Simulation summary

Q: What does a learned potential, on a structure that the potential relaxed and DFT didn't give for Cu2AgIn3 (P-3m1)?
A: The equilibrium volume V0 from ML force field relaxation only (no DFT relaxation) is 18.07 Å3/atom, the energy of formation ΔEf from a machine-learned interatomic potential at the geometry optimized with that potential rather than DFT is 0.078 eV per atom and the energy relative to competing phases from a machine-learning potential, on a geometry optimized with the potential but not with DFT is 140 meV per atom.

Q: What does r2SCAN give for FeCrP (No. 189)?
A: The bulk elastic modulus is 167 GPa.

Q: What does PBEsol+DMFT at 600 K with a fixed double counting, paramagnetic give for NiPd5 (P4/mmm) (double counting: fixed, bands: pbesol, kelvin: 600)?
A: The DMFT gap in the paramagnetic phase is 0.0 eV, the DMFT mass enhancement 1/Z is 1.50, the Sommerfeld constant per formula unit calculated within DMFT is 52.3 mJ/(mol K²), the maximum single-axis long-lived local moment of the paramagnetic phase from DMFT is 0.61 μB and the largest DMFT instantaneous on-site magnetic moment (z component) is 1.08 μB.

Q: What does r²SCAN+rVV10 give for MgGeSb2 (I-42d)?
A: The ΔEf is -0.11 eV per atom.

Q: What does r2SCAN give for VHf2N4 (No. 63)?
A: The maximum local moment m_max is 0.52 μB, the saturation magnetisation μ_0M_s is 0.01 T, the absolute spin polarisation at the Fermi level is 46 % and the energy of the lowest non-ferromagnetic order relative to the ferromagnetic state is -87 meV per magnetic atom.

Task: estimate the r²SCAN+U result for NiTeO4 (No. 109).
Answer: average volume per atom 10.9 Å3/atom

Task: estimate the r²SCAN+U result for lithium manganate (No. 198).
Answer: calculated Eg 1.67 eV
In the lab, LiMn2O4 (Fd-3m) shows a band gap of 1.2 eV.

Task: estimate the HSE06 result for Mg2CaAs2 (No. 164).
Answer: calculated Eg 1.90 eV

Task: estimate the r2SCAN result for Sr3Al5P (Amm2).
Answer: ΔEf -0.48 eV per atom

Task: estimate the r2SCAN result for ZrSnGe (P4/nmm).
Answer: average volume per atom 21.4 Å3/atom

Q: What does r²SCAN+U+rVV10 give for Ni3Si4O12 (No. 2)?
A: The shear modulus is 38 GPa and the Young's modulus is 92 GPa.

Q: What does r2SCAN give for Re2MoNaO6 (No. 2) (NSP calculation)?
A: The mass per unit volume is 9.14 g cm⁻³ and the cohesion energy is 5.65 eV per atom.

Task: estimate the r2SCAN result for Mg3NBr (No. 160).
Answer: mass per unit volume 3.07 g cm⁻³, energy above the lowest-energy combination of other phases 252 meV per atom, cohesion energy 2.97 eV per atom and total DOS at the Fermi energy 0.12 per eV per atom

Q: What does r2SCAN give for Ti4O4N (I4/m)?
A: The ΔEf is -2.76 eV per atom.

Q: What does r2SCAN give for Ca2Sb2O7 (Fd-3m)?
A: The ΔEf is -2.33 eV per atom.

Task: estimate the r²SCAN+U result for dinickel trioxide (No. 167).
Answer: mass per unit volume 6.03 g cm⁻³, energy above the lowest-energy combination of other phases 56 meV per atom and total DOS at the Fermi energy 0.30 per eV per atom
In experiments on Ni2O3 (phase not stated), the density is 4.83 g/cm³.

Task: estimate the r2SCAN result for Sr5Ni2Pd11 (P-6m2) (remark: the magnetic order is undecided).
Answer: magnetic moment per atom 0.12 Bohr magnetons per atom

Q: What does r²SCAN+rVV10 give for In2GeTe4 (No. 1)?
A: The magnetic moment per atom is 0.00 Bohr magnetons per atom.

Q: What does r2SCAN give for MoY3N5 (No. 140)?
A: The ΔEf is -1.38 eV per atom.

Q: What does HSE06 give for Ca2Bi2P3O12Cl (No. 1)?
A: The calculated Eg (direct) is 4.74 eV.

Task: estimate the r2SCAN result for SnMnIr2 (No. 65).
Answer: average volume per atom 15.5 Å3/atom

Task: estimate the the RPA on formation and cohesion (on r²SCAN's orbitals) result for In2Ir (No. 225).
Answer: RPA atomization energy per atom 4.28 eV per atom

Task: estimate the r2SCAN result for PmScSiO5 (Pbca).
Answer: average volume per atom 12.3 Å3/atom

Q: What does r2SCAN give for Fe6Nb7B8 (No. 175)?
A: The shear modulus is 175 GPa and the Young's modulus is 419 GPa.

Task: estimate the r²SCAN+rVV10 result for a (010)-oriented surface of V3KTe3 (No. 2).
Answer: ionization potential 4.10 eV

Task: estimate the r2SCAN result for BaY2WTe6 (P63/m).
Answer: magnetic moment per atom 0.00 Bohr magnetons per atom

Q: What does r2SCAN give for K3TmSb2 (Ibam)?
A: The mass per unit volume is 3.49 g cm⁻³ and the energy above the lowest-energy combination of other phases is -8 meV per atom.

Task: estimate the r²SCAN+rVV10 result for CrFe3As3 (C2/m).
Answer: maximum local moment m_max 3.06 μB, saturation magnetisation μ_0M_s 1.22 T, absolute spin polarisation at the Fermi level 14 % and energy of the lowest non-ferromagnetic order relative to the ferromagnetic state 10.3 meV per magnetic atom

Q: What does r²SCAN+U give for VLu2O5 (No. 15) (remark: the magnetic order is undecided)?
A: The maximum local moment m_max is 0.71 μB, the saturation magnetisation μ_0M_s is 0.11 T and the energy of the lowest non-ferromagnetic order relative to the ferromagnetic state is 0.0 meV per magnetic atom.

Task: estimate the r²SCAN+rVV10 fit to orders result for Cr2Se2S (No. 60).
Answer: magnon bandwidth W from a fit to the energies of magnetic configurations 112 meV, θCW (fit to energies of magnetic configurations) 455 K, mean-field Curie temperature from energy mapping 455 K and spin-wave stiffness D from energy mapping 223 meV Å²

Q: What does r²SCAN+rVV10 give for AcTlPo2 (R-3m)?
A: The calculated Eg is 1.35 eV.

Q: What does r2SCAN give for BaGeO2 (No. 2)?
A: The energy above the lowest-energy combination of other phases is 91 meV per atom and the cohesion energy is 5.19 eV per atom.